Simulation summary

Crystal & Symmetry & Functional & Volume [Å³/atom] & experiment \\
\hline
Ta2Ga4C5 & R-3m & r2SCAN & 11.7 & - \\
CaAu4Ge2 & C2/m & r2SCAN & 20.6 & - \\
TiNb$_2$O$_6$ & P4$_2$nm & r2SCAN & 11.3 & - \\
Ca$_5$Sn$_2$As$_6$ & Pbam & HSE06 & 25.9 & - \\
La$_2$PtO$_4$ & Cmce & r2SCAN & 15.3 & - \\
C$_6$H$_5$ON$_2$Cl & P2$_1$/c & HSE06+D3 & 10.9 & volume = 11.26 Å³/atom (293 K, diffraction) \\
SrRhCd & P2$_1$/c & r2SCAN & 24.3 & - \\
Ti$_2$In$_2$N & P6$_3$/mmc & r2SCAN & 16.5 & - \\
Y2InSn3 & Cmmm & optB86b-vdW & 25.5 & - \\
YInTe$_3$ & Ama2 & r2SCAN & 39.9 & - \\
AgZn$_2$InPo$_4$ & I-42m & r2SCAN & 34.5 & - \\
Hf2Ir6B & Fm-3m & r2SCAN & 14.5 & - \\
Ni2AlO2(BO3) & Pbam & r2SCAN+U & 8.9 & - \\
Sc$_8$InSe$_4$ & I4/m & r2SCAN & 22.6 & - \\
ThMg & Pm-3m & r2SCAN & 28.5 & - \\
Zr$_2$Ir & I4/mcm & r2SCAN & 20.4 & - \\